Computed values

According to PET-OMAD-S (machine-learned potential), ordered In$_{0.8}$Ga$_{0.2}$P$_{0.6}$Sb$_{0.4}$ (#160) (remark: without LO-TO splitting) has a top optical phonon of 315 cm-1.
According to DFT (PBEsol), Cu$_2$In (#15) (+2.4% isotropic strain within the (010) plane) (remark: without LO-TO splitting) has a top optical phonon of 197 cm-1.
According to MACE-MPA-0+D3(BJ) (machine-learned potential), ZrTiHfS6 (Cm, no. 8) (remark: without LO-TO splitting) has a top optical phonon of 343 cm-1.
At the SevenNet-0 (machine-learned potential) level, WInO$_4$ (#14) (-3.6% uniaxial deformation along [100], cell otherwise fixed) (remark: without LO-TO splitting) shows a top optical phonon of 682 cm-1.
According to DFT (PBEsol), CuAgZnGeS$_4$ (#82) (+2.25% [110]/[001] shear strain) (remark: without LO-TO splitting) has a top optical phonon of 362 cm-1.
According to DFT (PBEsol), TiCu2 (P6/mmm) (remark: without LO-TO splitting) has a top optical phonon of 248 cm-1.
At the SOGGA level, ZrCo$_2$P$_2$ (#139) (remark: without LO-TO splitting) shows a top optical phonon of 499 cm-1.
According to Stillinger-Weber (force field), Cd5S3Te2 (I-4m2) (-2.25% uniaxial strain along [001]) (remark: without LO-TO splitting) has a top optical phonon of 378 cm-1.
According to r2SCAN meta-GGA, Y3Au2In (P4/mmm) (+2% biaxial strain in the (100) plane, other dimensions held) (remark: without LO-TO splitting) has a top optical phonon of 157 cm-1.
At the PET-OMat-S+D3(BJ) (machine-learned potential) level, CsBrF6 (R-3m) (+0.75% biaxial strain in the (11-20) plane) (remark: without LO-TO splitting) shows a top optical phonon of 537 cm-1. As measured, unstrained CsBrF6 (R-3) has a highest zone-centre phonon of 562 cm⁻¹ (powder, Raman).
At the r2SCAN+D3(BJ) level, indium monosulfide (#166) (+4.5% [11$\bar{2}$0]/[0001] shear strain) (remark: without LO-TO splitting) shows a top optical phonon of 296 cm-1. In the lab, unstrained InS (Pnnm) shows a highest zone-centre phonon of 317.6 cm⁻¹ (single crystal, 300 K, Raman scattering).
At the r2SCAN+D3(BJ) level, ilmenite-type magnesium metagermanate (-2% uniaxial strain parallel to [0001]) (remark: without LO-TO splitting) shows a top optical phonon of 734 cm-1. When unstrained MgGeO3 (R-3) is measured, the highest zone-centre phonon is 719 cm⁻¹ (powder, 293 K, Raman spectroscopy).
At the PET-OMat-S (machine-learned potential) level, AgPtAs (F-43m) (remark: without LO-TO splitting) shows a top optical phonon of 157 cm-1.
According to MACE-MPA-0 (machine-learned potential), La$_4$PAsBiSb (#10) (remark: without LO-TO splitting) has a top optical phonon of 199 cm-1.
At the r2SCAN+D3(BJ) level, osmium tetroxide (#121) (under an applied pressure of 6 GPa) (remark: without LO-TO splitting) shows a top optical phonon of 1038 cm-1.
According to r2SCAN meta-GGA, magnesium aluminate spinel (#227) (-1% uniaxial strain parallel to [110]) (remark: without LO-TO splitting) has a top optical phonon of 774 cm-1. Experimentally, unstrained MgAl2O4 (cubic spinel, Fd-3m) has a highest zone-centre phonon of 782 cm⁻¹ (single crystal, Raman spectroscopy).
At the DFT (PBEsol) level, PdCu$_4$ (#87) (+0.75% uniaxial strain parallel to [001]) (remark: without LO-TO splitting) shows a top optical phonon of 232 cm-1.
According to PET-OMat-S (machine-learned potential), RuCu (#141) (remark: without LO-TO splitting) has a top optical phonon of 247 cm-1.
At the rev-vdW-DF2 level, fluorite CdF2 (Fm-3m) (remark: without LO-TO splitting) shows a top optical phonon of 301 cm-1. As measured, it has a highest zone-centre phonon of 315 cm⁻¹ (300 K, Raman scattering).
According to non-SCC DFTB (tight binding), wurtzite boron nitride (+3.38% [1$\bar{1}$00]/[11$\bar{2}$0] shear strain) (remark: without LO-TO splitting) has a top optical phonon of 975 cm-1. As measured, unstrained BN (hexagonal, AA' stacking, P63/mmc) has a highest zone-centre phonon of 1367 cm⁻¹ (infrared spectroscopy).
At the r2SCAN+D3(BJ) level, BaS2O6 (R3) (remark: without LO-TO splitting) shows a top optical phonon of 1232 cm-1.
At the DFT (PBEsol) level, LaY$_2$In (#123) (remark: without LO-TO splitting) shows a top optical phonon of 145 cm-1.
At the PET-MAD-S 1.6 (machine-learned potential) level, Ti$_8$Hg (#139) (remark: without LO-TO splitting) shows a top optical phonon of 232 cm-1.
At the r2SCAN meta-GGA level, RbNaCaH4 (I4mm) (remark: without LO-TO splitting) shows a top optical phonon of 1274 cm-1.